Gd3Al5O12 garnet: calculated and measured properties

### Band gap
| source | value | notes |
|---|---|---|
| experiment | 5.87 eV | optical gap, garnet, UV/vis absorption |
| r2SCAN+rVV10 | 4.77 eV | calculated |
| DFT-r2SCAN | 4.81 eV | calculated |
| HSE12s | 6.06 eV | calculated |
| DFT-PBEsol | 3.55 eV | calculated |
| DFT-HSE06 | 5.99 eV | calculated |
| BEEF-vdW | 3.37 eV | calculated |

### Lattice constant a
| source | value | notes |
|---|---|---|
| experiment | 12.12 Å | garnet |
| experiment | 12.109 Å | 295 K, powder X-ray diffraction |
| DFT-PBEsol | 12.08 Å | calculated |

### Density
| source | value | notes |
|---|---|---|
| experiment | 5.95 g/cm³ | garnet |
| experiment | 5.97 g/cm³ | garnet, theoretical density from lattice constant |
| DFT-r2SCAN | 5.98 g/cm³ | calculated |
| BEEF-vdW | 5.78 g/cm³ | calculated |
| DFT-PBEsol | 6.015 g/cm³ | calculated |
| r2SCAN+rVV10 | 6.02 g/cm³ | calculated |